{"formula": "NaLa2TaO6", "sg": "No. 14", "case": "-0.5% (001) biaxial strain", "xc": "HSE06", "lattice parameter a [Å]": 5.653, "b-axis length [Å]": 5.942, "c lattice constant [Å]": 9.935, "crystal density [g/cm³]": 6.927, "mean nearest-neighbour distance [Å]": 2.092, "smallest first-neighbour distance of oxygen [Å]": 1.975}
{"formula": "InSc3N4", "sg": "R3m", "case": "+1.2% biaxial strain in the (0001) plane", "xc": "r2SCAN", "lattice parameter a [Å]": 3.523, "c lattice constant [Å]": 33.56, "crystal density [g/cm³]": 4.221, "mean nearest-neighbour distance [Å]": 2.115, "smallest first-neighbour distance of nitrogen [Å]": 2.093, "longest N–X distance (X = first-shell neighbor) [Å]": 2.178}
{"formula": "NiCu2", "sg": "No. 12", "case": "under an applied pressure of 16 GPa", "xc": "r2SCAN", "lattice parameter a [Å]": 8.082, "b-axis length [Å]": 2.444, "c lattice constant [Å]": 6.886, "crystal density [g/cm³]": 10.02, "mean nearest-neighbour distance [Å]": 2.414}
{"formula": "Co5Ni2Si2Ge2", "sg": "P3m1", "xc": "PBEsol", "lattice parameter a [Å]": 3.848, "c lattice constant [Å]": 9.717, "crystal density [g/cm³]": 8.174, "mean nearest-neighbour distance [Å]": 2.310, "smallest first-neighbour distance of silicon [Å]": 2.236, "longest Si–X distance (X = first-shell neighbor) [Å]": 2.615}
{"formula": "Ge2N2O", "sg": "No. 44", "xc": "PBEsol", "lattice parameter a [Å]": 3.070, "b-axis length [Å]": 9.232, "c lattice constant [Å]": 4.878, "crystal density [g/cm³]": 4.546, "mean nearest-neighbour distance [Å]": 1.793, "smallest first-neighbour distance of oxygen [Å]": 1.767}
{"formula": "TiNiAl6", "sg": "No. 12", "case": "under an applied pressure of 10 GPa", "xc": "r2SCAN", "lattice parameter a [Å]": 8.797, "b-axis length [Å]": 3.812, "c lattice constant [Å]": 7.116, "crystal density [g/cm³]": 4.063, "mean nearest-neighbour distance [Å]": 2.567, "smallest first-neighbour distance of titanium [Å]": 2.664}
{"formula": "MnNiSeS", "sg": "No. 25", "case": "+1% [010] uniaxial strain", "xc": "r2SCAN+rVV10", "lattice parameter a [Å]": 3.583, "b-axis length [Å]": 3.659, "c lattice constant [Å]": 5.244, "crystal density [g/cm³]": 5.425, "mean nearest-neighbour distance [Å]": 2.206, "smallest first-neighbour distance of nickel [Å]": 2.181}
{"formula": "NaAgMnTe2", "sg": "No. 8", "xc": "r2SCAN", "lattice parameter a [Å]": 7.874, "b-axis length [Å]": 4.551, "c lattice constant [Å]": 7.697, "crystal density [g/cm³]": 5.309, "mean nearest-neighbour distance [Å]": 2.853, "cell angle beta (conventional cell) [degrees]": 90.00}
{"formula": "Pt2Al3", "sg": "No. 194", "case": "under an applied pressure of 3 GPa", "xc": "r2SCAN", "lattice parameter a [Å]": 3.881, "c lattice constant [Å]": 12.75, "crystal density [g/cm³]": 9.409, "mean nearest-neighbour distance [Å]": 2.496, "smallest first-neighbour distance of aluminum [Å]": 2.460, "longest Al–X distance (X = first-shell neighbor) [Å]": 2.729, "experiment": "Pt2Al3 (phase not stated) at ambient pressure: density 9.862 g/cm³ (phase stable below 1794 K, X-ray)"}
{"formula": "BaSiCl6", "sg": "Fm-3m", "xc": "HSE06", "lattice parameter a [Å]": 10.51, "crystal density [g/cm³]": 2.165, "mean nearest-neighbour distance [Å]": 2.314}
{"formula": "Pb2Ti4O9F2", "sg": "No. 12", "case": "+2% (010) biaxial strain", "xc": "r2SCAN", "lattice parameter a [Å]": 15.07, "b-axis length [Å]": 3.771, "c lattice constant [Å]": 10.47, "crystal density [g/cm³]": 6.013, "mean nearest-neighbour distance [Å]": 2.000, "smallest first-neighbour distance of oxygen [Å]": 1.779, "experiment": "Pb2Ti4O9F2 (C2/m): a = 14.63, b = 3.83 Å (powder, synchrotron X-ray Rietveld refinement, on the paper's own axes)"}
{"formula": "V2AlC MAX phase", "sg": "P63/mmc", "case": "-2.4% biaxial strain in the (11-20) plane", "xc": "r2SCAN", "lattice parameter a [Å]": 2.846, "c lattice constant [Å]": 12.80, "crystal density [g/cm³]": 5.109, "mean nearest-neighbour distance [Å]": 2.153, "smallest first-neighbour distance of vanadium [Å]": 1.983, "longest V–X distance (X = first-shell neighbor) [Å]": 2.011, "experiment": "unstrained V2AlC (211 MAX phase, P63/mmc): a = 2.914, c = 13.19 Å; unstrained V2AlC (P63/mmc): density 4.81 g/cm³ (polycrystal)"}
{"formula": "Ca2Si3O8", "sg": "No. 12", "case": "+0.5% (001) biaxial strain", "xc": "HSE06", "lattice parameter a [Å]": 11.06, "b-axis length [Å]": 5.608, "c lattice constant [Å]": 4.656, "crystal density [g/cm³]": 3.576, "mean nearest-neighbour distance [Å]": 1.834, "smallest first-neighbour distance of calcium [Å]": 2.251}
{"formula": "Ag2HgSiSe3Te", "sg": "No. 8", "case": "-1.5% (010) biaxial strain", "xc": "HSE06", "lattice parameter a [Å]": 8.374, "b-axis length [Å]": 8.511, "c lattice constant [Å]": 7.309, "crystal density [g/cm³]": 6.228, "mean nearest-neighbour distance [Å]": 2.449, "smallest first-neighbour distance of selenium [Å]": 2.281}
{"formula": "Ti2Pt3S3Se7", "sg": "No. 156", "case": "under an applied pressure of 3 GPa", "xc": "r2SCAN+D3(BJ)", "lattice parameter a [Å]": 3.590, "c lattice constant [Å]": 26.16, "crystal density [g/cm³]": 7.561, "mean nearest-neighbour distance [Å]": 2.471, "smallest first-neighbour distance of titanium [Å]": 2.445, "longest Ti–X distance (X = first-shell neighbor) [Å]": 2.565}
{"formula": "BaSn2Te3", "sg": "No. 164", "xc": "HSE06", "lattice parameter a [Å]": 4.647, "c lattice constant [Å]": 23.05, "crystal density [g/cm³]": 5.837, "mean nearest-neighbour distance [Å]": 3.264}